DFT results

Within r2SCAN, CaZr₄As₅ (R3̄m) is found to have a mean linear thermal expansion at 300 K in the full quasi-harmonic approximation by r2SCAN of 10.8 10⁻⁶/K and a share of the positive part of the expansion at 300 K that modes with a negative Grüneisen parameter cancel, by r2SCAN of 0.00 %.
NiCr2O7 (P21/c) was studied in r2SCAN+U, where its volume equals 16.2 Å³/atom.
Within r2SCAN, the (0001) surface plane of CaTiO₃ (R3̄) is found to have a surface energy of 1.02 J/m2.
Within r2SCAN+U, La2VO5 (Pnma) is found to have a density of 5.52 g/cm³ and an energy above competing phases of 7 meV/atom.
wurtzite LiCl was studied in r2SCAN, where its volume equals 20.4 Å³/atom. Measurements on LiCl (Fm-3m) find a volume of 17.00 Å³/atom (diffraction).
LiGaTi₂O₆ (Cm) was studied in DD-r2SCANH with spin-orbit coupling, where its calculated band gap equals 4.72 eV.
Rb2SnCl2F2 (Pnma) was studied in r2SCAN+rVV10, where its formation energy equals -2.34 eV/atom.
Fe₂Zn (Immm) was studied in G0W0 from PBEsol, where its lifetime of electrons at 2 eV by G0W0 from PBEsol equals 2.9 fs, its inelastic mean free path of electrons at 2 eV by G0W0 from PBEsol equals 1.0 nm, its inelastic mean free path of electrons at 5 eV by G0W0 from PBEsol equals 1.3 nm, its lifetime of holes at 2 eV by G0W0 from PBEsol equals 2.5 fs, its inelastic mean free path of holes at 2 eV by G0W0 from PBEsol equals 0.4 nm and its ratio of majority to minority electrons' paths at 2 eV by G0W0 from PBEsol equals 18.3.
The (101) surface plane of MnFeSi₂ (P2₁) was studied in r2SCAN, where its surface energy equals 1.75 J/m2.
AlSbO₄ (Cmm2) was studied in r2SCAN, where its calculated least direct gap equals 0.14 eV.
Within HSE06, Li₂CuVS₄ (P222) is found to have a calculated band gap of 1.96 eV.
Within r2SCAN, Ba2Te (Pnma) is found to have a largest atomic moment of 0.07 μB, a magnetisation of 0.00 T and a size of the spin polarisation at Fermi level of 93 %.
BaPbMnReO₆ (Imm2) was studied in r2SCAN, where its volume equals 13.6 Å³/atom.
Within r2SCAN, BAsO₃ (R3c) is found to have a magnetic moment of 0.00 μB/atom.
HfZr2N3 (P-3m1) was studied in r2SCAN, where its density equals 9.37 g/cm³, its energy above competing phases equals 39 meV/atom, its cohesive energy equals 7.29 eV/atom and its states at Fermi level equals 0.32 per eV per atom.
Sc₅CS₄ (I4/m) was studied in r2SCAN, where its calculated band gap equals 0.00 eV.
Within r2SCAN, Hf7GaO (P3m1) is found to have a volume of 19.2 Å³/atom.
In₇As₅S₃ (R3m) (temperature: 300, grain: 50) was studied in Boltzmann equation in PET-MAD, on a structure that the potential relaxed and DFT didn't, where its mean lattice thermal conductivity at 300 K by the Boltzmann equation in a learned potential equals 9.30 W/(m K), its mean lattice thermal conductivity with one isotope of each element at 300 K by the Boltzmann equation in a learned potential equals 9.31 W/(m K), its mean width of the phonons, as a share of their frequency, at 300 K by the Boltzmann equation in a learned potential equals 1.38 %, its share of the lattice thermal conductivity that is tunnelling between modes at 300 K by the Boltzmann equation in a learned potential equals 1.98 %, its share of the heat-carrying phonons' scattering that is by four-phonon collisions at 300 K by the Boltzmann equation in a learned potential equals 16.3 % and its free path beyond which half of the heat is carried at 300 K by the Boltzmann equation in a learned potential equals 201.8 nm.
Within r2SCAN, Bi₃TaO₇ (C222₁) is found to have an electronic permittivity by r2SCAN of 6.03.
LuNiZnGe₂ (I4̄m2) was studied in PBEsol, where its formation energy equals -0.52 eV/atom.
Within strained cells' levels (r2SCAN, without spin-orbit coupling), Cu₃HgZn₂GaSiTe₈ (P4̄) (temperature: 600, bands: hse06, carriers: holes, doping: 19) is found to have a holes' deformation potential of 2.1 eV.
Within Boltzmann equation in PET-MAD, on a structure that the potential relaxed and DFT didn't, K₅InSe₄ (Pbca) (temperature: 300) is found to have a share of the lattice thermal conductivity that is tunnelling between modes at 300 K by the Boltzmann equation in a learned potential of 52.80 %, a share of the heat-carrying phonons' scattering that is by four-phonon collisions at 300 K by the Boltzmann equation in a learned potential of 10.2 %, a free path beyond which half of the heat is carried at 300 K by the Boltzmann equation in a learned potential of 11.8 nm, a lattice thermal conductivity along a at 300 K by the Boltzmann equation in a learned potential of 0.38 W/(m K), a lattice thermal conductivity along b at 300 K by the Boltzmann equation in a learned potential of 0.41 W/(m K) and a lattice thermal conductivity along c at 300 K by the Boltzmann equation in a learned potential of 0.39 W/(m K).
AgIn3 (Pm-3m) was studied in PBEsol, where its calculated band gap equals 0.00 eV.
Ta₂Mo₄C₃N₃ (Imm2) (temperature: 300) was studied in self-consistent phonons (a learned potential corrected by r2SCAN, on DFT's structure as the potential relaxed it when warm), where its lowest static frequency in the superlattice at 300 K by SCPH in a potential corrected to r2SCAN equals 88 cm⁻¹, its static frequency of the softest mode that doubles the cell at 300 K by SCPH in a potential corrected to r2SCAN equals 88 cm⁻¹, its static frequency of the lowest optical mode at Γ at 300 K by SCPH in a potential corrected to r2SCAN equals 153 cm⁻¹, its anharmonicity σ, with zero-point motion, at 300 K by SCPH in a potential corrected to r2SCAN equals 0.12, its volume at 300 K by SCPH in a potential corrected to r2SCAN equals 10.51 Å³ per atom and its vibrational free energy at 300 K by SCPH in a potential corrected to r2SCAN equals 58.8 meV per atom.
Ba₃Be₄Si₄B₄O₂₁ (Pc) was studied in r2SCAN, of the electrons alone, at long wavelengths, where its birefringence equals 0.009 and its refractive index equals 1.729.
ThB4 (P4/mbm) was studied in PBEsol, where its resistivity at 300 K equals 8.2 μΩ cm.
Within r2SCAN, chalcopyrite CuGaS2 (I-42d) is found to have a formation energy of -0.71 eV/atom.
Within r2SCAN, V₂Mo₃ (R3̄m) is found to have a shear modulus of 91 GPa and a Young's modulus of 243 GPa.
Within r2SCAN+U, Cr2TiV2O10 (Pc) is found to have a formation energy of -2.50 eV/atom.
α-MoO3 (Pnma) was studied in r2SCAN, where its highest vibration at Γ, without the longitudinal shift equals 1059 cm⁻¹, its strongest Raman line between 120 and 400 cm⁻¹ equals 277 cm⁻¹, its scattering efficiency of the strongest Raman line between 120 and 400 cm⁻¹ equals 572.7 10⁻⁹ per cm and steradian, its share of the strongest Raman line between 120 and 400 cm⁻¹ in the spectrum's area equals 7 % and its scattering efficiency of all the Raman lines between 120 and 400 cm⁻¹, longitudinal ones aside equals 2180.7 10⁻⁹ per cm and steradian. Experimentally, MoO3 (Pnma) has a highest zone-centre phonon of 996 cm⁻¹ (orthorhombic alpha, 300 K, micro-Raman).
Within Meep, on r2SCAN with the gap of HSE06, BaLaTi₂O₅N (P1) is found to have a wire-grid extinction ratio at 193 nm of 40.7 dB and a wire-grid transmittance at 193 nm of 27 %.
Within r2SCAN, the (001) surface of BiInO3 (Pna21) (remark: may be polar) is found to have a surface energy of 0.90 J/m2.